Computed values

crystal	space group	case	method	remark	volume [Å³ per atom]	lab value
rock-salt BaSe	Fm-3m	-	GGA-PBEsol	-	35.5	volume = 35.94 Å³/atom (diffraction)
ZrSiGe$_{2}$	Pmm2, no. 25	-	GGA-PBEsol	-	19.5	-
Fe$_{2}$CoNi	P4/mmm, no. 123	-	EAM (force field)	-	11.4	-
YInAlN$_{3}$	P$\bar{3}$m1, no. 164	P$\bar{3}$m1 ordering, 33% unlike pairs	PET-OMAD-S (machine-learned potential)	-	11.7	-
PbHgS2	R-3m	-	SevenNet-l3i5 (machine-learned potential)	-	24.3	-
L12 Pt$_{3}$Fe	-	-	LAK	not the ground state	15.3	volume = 14.42 Å³/atom (diffraction)
boron phosphide (BP)	P6$_{3}$/mmc, no. 194	-	rev-vdW-DF2	-	15.9	BP (F-43m): volume = 11.68 Å³/atom (diffraction)
Ge$_{5}$Si$_{9}$	R3m, no. 160	+1.5% uniaxial deformation along [0001]	LDA	-	21.0	-
In$_{2}$GaPAs$_{2}$	P3m1, no. 156	-	GGA-PBEsol	-	25.8	-
Ta$_{2}$TiC$_{3}$	P$\bar{3}$m1, no. 164	-2.25% equibiaxial strain in (11$\bar{2}$0)	SevenNet-l3i5 (machine-learned potential)	-	10.6	-
hafnium titanate (HfTiO$_{4}$)	P2$_{1}$/m, no. 11	-	GGA-PBE	-	11.9	-
Sr$_{2}$NbZrO$_{6}$	P4/mmm, no. 123	-	SevenNet-0 (machine-learned potential)	-	14.3	-